At the PBEsol level, trigonal Ga3AlN4 [P3m1, no. 156] (+2.4% (10-10) biaxial strain, out-of-plane dimension fixed) shows a mean distance to the nearest neighbour of 1.950 Å, a shortest distance from N to its first shell of neighbours of 1.933 Å and a longest distance from N to its first shell of neighbours of 1.999 Å.
According to r2SCAN, RuNbO4 [Cmmm] has a density of states within about 0.2 eV of the Fermi level of 0.516 states/eV per atom, a spin polarisation near the Fermi level of -69.18 % and a largest spin moment on one atom of 0.842 μB.
At the PBEsol level, MnNi2Al [Fm-3m] (-3% uniaxial strain along [001]) shows a volume of 12 Å³/atom.
At the PBE level, tetragonal BaCu3Ga4 [P4/mmm, no. 123] (+1.5% (001) biaxial strain, out-of-plane dimension fixed) shows a computed band gap of 0.0 eV.
At the PET-OMat-S (machine-learned potential) level, monoclinic In3GaP4 [Cm, no. 8] (remark: without LO-TO splitting) shows a highest zone-center phonon frequency of 338 cm-1.
At the GFN1-xTB (tight binding) level, monoclinic B6N5P [Cm, no. 8] (remark: without LO-TO splitting) shows a highest zone-center phonon frequency of 1093 cm-1.
At the PBEsol level, Cd3Mg4S4Se3 [R3m] (-2.4% biaxial strain in the (11-20) plane) (remark: doubtful: the differences between the cells may be largely numerical noise or rounding) shows a hole mass (harmonic mean over directions) of 0.451 m_e.
At the PET-MAD-S 1.6 (machine-learned potential) level, cubic BaTiO3 shows a volume of 13 Å³/atom. When it is measured, the volume is 13.61 Å³/atom (diffraction).
At the HSE06 level, a sheet of SnGeSe2 (in-plane uniaxial ε = +3.2%, ⊥ shortest lattice translation, other dimensions kept constant) (remark: doubtful) shows an electron affinity of 3.2 eV.
At the PET-OMAD-S (machine-learned potential) level, cubic In4PAs3 [P-43m, no. 215] (+0.8% axial strain in the [111] direction) (remark: without LO-TO splitting) shows a highest zone-center phonon frequency of 294 cm-1.
According to PBE, orthorhombic W2CoNi [Pmmm, no. 47] has a density of states within about 0.2 eV of the Fermi level of 0.711 states/eV per atom and a mean Fermi velocity of 3.635 10⁵ m/s.
According to PBEsol, orthorhombic SiO2 [Ima2, no. 46] (biaxial ε∥ = +1.5%, (100) plane) has a lattice constant a of 9.736 Å, a lattice constant b of 8.699 Å, a lattice constant c of 5.200 Å, a density of 1.813 g/cm³, a mean distance to the nearest neighbour of 1.614 Å and a shortest distance from O to its first shell of neighbours of 1.608 Å. When unstrained SiO2 (amorphous, fused quartz) is measured, the density is 2200 kg/m³ (298 K).
At the AM05 level, PbLaAl2O6 [R32] shows a density of states within about 0.2 eV of the Fermi level of 0.245 states/eV per atom.
At the PBE level, tetragonal La2AuZn [P4/mmm, no. 123] (biaxial ε∥ = +0.8%, (001) plane) (remark: doubtful) shows an energy relative to the unstrained cell of 0.803 meV/atom.
At the r2SCAN level, orthorhombic Si4C3Ge [Amm2, no. 38] shows a lattice constant a of 3.207 Å, a lattice constant b of 6.663 Å, a lattice constant c of 9.443 Å, a density of 3.638 g/cm³, a mean distance to the nearest neighbour of 1.958 Å and a shortest distance from Ge to its first shell of neighbours of 2.216 Å.
According to MS2, hexagonal Zr2NCl [P-6m2, no. 187] has a computed band gap of 0.0 eV.
At the LDA level, monoclinic Ga4Al2Sb2PN3 [Pm, no. 6] (+2.4% axial strain in the [001] direction) shows a density of states within about 0.4 eV of the Fermi level of 0.225 states/eV per atom.
At the PBE level, NbAs2 [C2/m] shows a lattice constant a of 9.436 Å, a lattice constant b of 3.410 Å, a lattice constant c of 7.866 Å, a density of 7.313 g/cm³, a mean distance to the nearest neighbour of 2.627 Å and a β of the conventional cell of 119.4 °. In experiments on it, a = 9.354, b = 3.381, c = 7.799 Å (on the paper's own axes) and the density is 7.41 g/cm³ (monoclinic).
At the PBEsol level, monoclinic ZnC2Se2 [Pc, no. 7] (pressure: 8 GPa) shows a volume of 14 Å³/atom.
At the HSEsol level, monoclinic Pb3Sn2S4Se [Cm, no. 8] shows a computed smallest direct gap of 0.392 eV.
At the MACE-MPA-0 (machine-learned potential) level, tetragonal NbO2 [I41/amd, no. 141] shows an energy relative to the rutile structure of -13.20 meV/atom.
At the TPSS level, tetragonal HgZnTe2 [P-4m2, no. 115] (biaxial ε∥ = -3%, (110) plane) (remark: doubtful: so small a gap may close between the k-points) shows a computed band gap of 0.1 eV.
According to GFN1-xTB (tight binding), orthorhombic InGaP2 [Pmn21, no. 31] has a volume of 24 Å³/atom.
According to PBE, monoclinic Nb6C5 (+2.4% axial strain in the [100] direction) has a density of states within about 0.4 eV of the Fermi level of 0.358 states/eV per atom, an energy relative to the unstrained cell of 7.476 meV/atom and a uniaxial stress, positive in tension of 8.421 GPa.
At the PBEsol level, monoclinic Au10SnBi [C2, no. 5] (uniaxial [100] strain of +1.6%, laterally clamped) shows a density of states within about 0.4 eV of the Fermi level of 0.313 states/eV per atom.
At the optB88-vdW level, PbFCl-type BiOBr (uniaxial [100] strain of +1.5%, laterally clamped) (remark: without LO-TO splitting) shows a highest zone-center phonon frequency of 425 cm-1.
At the PBEsol level, cubic Ti [Im-3m, no. 229] shows a volume of 16 Å³/atom. Measurements on it find a volume of 17.68 Å³/atom (298 K, diffraction).
According to PBE, cubic Lu3ScN [Pm-3m, no. 221] (pressure: 1.5 GPa) has a computed band gap of 0.0 eV.
At the PBEsol level, CsGaF4 [I-4m2] shows a formation energy of -2.7 eV/atom.
At the PBE level, Na8GaNbO8 [C2/m] shows a formation energy of -1.6 eV/atom.
At the LDA level, trigonal WTi3N4 [P-3m1, no. 164] shows a volume of 9 Å³/atom.
At the r2SCAN level, monoclinic Ge2BiSb3Te8 [Pm, no. 6] (applied [100]–[010] shear of +6.75%) shows a mean distance to the nearest neighbour of 2.840 Å and a shortest distance from Te to its first shell of neighbours of 2.698 Å.